Calculated properties

* Fe3NiSb3As5 (space group Pm): AM05 net moment 0.08 μB/atom
* HfTiSi₄ (space group Amm2), (010) surface, d_slab = 5.4 Å: DFT-r2SCAN surface energy 2.16 J/m2
* CdHgZnTe₃ (space group P3m1), (11-20) surface, d_slab = 4.5 Å: DFT-PBEsol electron affinity 3.43 eV
* W₂GeSiO₈ (space group Cmmm), substitutional N impurity at the O site (NO) (next to 1 Si), 12.5% N substitution: DFT-PBEsol lattice constant a 6.398 Å, lattice constant b 6.551 Å, lattice constant c 5.675 Å, mean distance from the doped site to its nearest neighbour 1.754 Å, change in volume per atom 0.396 %
* LaSO (space group Cmce): MACE-MPA-0 (machine-learned potential) volume 19.6 Å³/atom; vs experiment: volume = 19.43 Å³/atom (diffraction)
* Ge2SiN4 (space group P21/m), (010) surface, 7.6 Å film: DFT-PBE surface energy 2.13 J/m2
* PbHfNP (space group R3m), nanosheet, 1L: PBE+D3(BJ) (remark: doubtful) work function 4.71 eV
* Cd₂P₃I (space group C2/c), (001) surface, d_slab = 7.4 Å: revPBE (remark: doubtful: a missing or small moment may come from starting with too little spin, or none) ionization energy 4.68 eV
* Ge₂SiC (space group P-4m2), neutral Ge-on-Si antisite (GeSi), pure-element reservoirs, 32-atom supercell: DFT-r2SCAN defect formation energy 0.13 eV
* CdScInSe4 (space group P222): DFT-PBE (remark: doubtful) mean electronic relative permittivity 6.651, long-wavelength refractive index (mean over directions) 2.579
* SnGeSi₂O₈ (space group P-1): WC hole mass (harmonic mean over directions) 1.356 m_e
* PbSn₄Se₅ (space group I4/mmm), (100) surface, d_slab = 8.5 Å: DFT-PBEsol electron affinity 3.87 eV
* Sn₃Ge₂Si (space group P3m1): DFT-PBE elastic constant C33 99.41 GPa, elastic constant C44 28.12 GPa
* ScBiSb2Se2Te4, sheet: WC ionization energy 5.30 eV
* CoNiCu (space group I4mm): SCAN density of states within about 0.4 eV of the Fermi level 0.799 states/eV per atom, spin polarisation near the Fermi level -60.31 %, largest spin moment on one atom 1.931 μB
* SnO, nanosheet: DFT-PBEsol ionization energy 5.52 eV
* InAl₂PAs₂ (space group Imm2), (100) surface, d_slab = 4.1 Å: PBE+D3(BJ) electron affinity 3.74 eV
* CoZn (space group P6/mmm), (10-10) surface, 15.5 Å film: PET-OMat-S (machine-learned potential) surface energy 1.25 J/m2
* alpha-quartz GeO₂, (0001) surface, d_slab = 7.7 Å: PBE+D3(BJ) ionization energy 8.16 eV
* VS₂ (space group R-3m), nanosheet, N = 3 layers: DFT-r2SCAN density of states within about 0.2 eV of the Fermi level 0.694 states/eV per atom
* Al₅Ga₃Te₃Se₃S₂ (space group Pm): DFT (LDA) hole mass (harmonic mean over directions) 0.297 m_e
* SnSi₅ (space group P2₁/m): DFT-PBEsol bulk modulus 82 GPa
* In2NAs (space group R3m), neutral As vacancy, 52-atom cell: DFT-PBE density of states within about 0.4 eV of the Fermi level 0.163 states/eV per atom
* TaAs (space group I41md), (100) surface, 5.1 Å film: HSEsol (remark: doubtful: the step to a band edge, which was taken from another method's bands, may not hold here) work function 4.75 eV
* SrPbHfTiO6 (space group I-4): SevenNet-l3i5 (machine-learned potential) volume 13.2 Å³/atom
* AgCuAl (space group Imm2), (100) surface, d_slab = 9.1 Å: optB86b-vdW density of states within about 0.2 eV of the Fermi level 0.388 states/eV per atom
* Ti₂Mo₂CN (space group Imm2), (100) surface, d_slab = 8.4 Å: DFT-PBE surface energy 1.96 J/m2
* ScNbS4 (space group P2/m), sheet, 1 layer: DFT-PBEsol (remark: doubtful: it includes the strain energy of another functional's geometry) energy of formation -1.30 eV/atom
* WSSe, nanosheet: rSCAN (remark: doubtful) ionization energy 6.03 eV
* Si₂N₂O (space group Cmc2₁), (010) surface, d_slab = 5.5 Å: RPBE electron affinity 3.42 eV
* Ga₂AlP₂As (space group P3m1): DFT-PBEsol lattice constant a 3.904 Å, lattice constant c 9.557 Å
* MoC, (10-10)-oriented slab, thickness of about 8 Å, with substitution of the outermost C by As: DFT-PBEsol work function 4.96 eV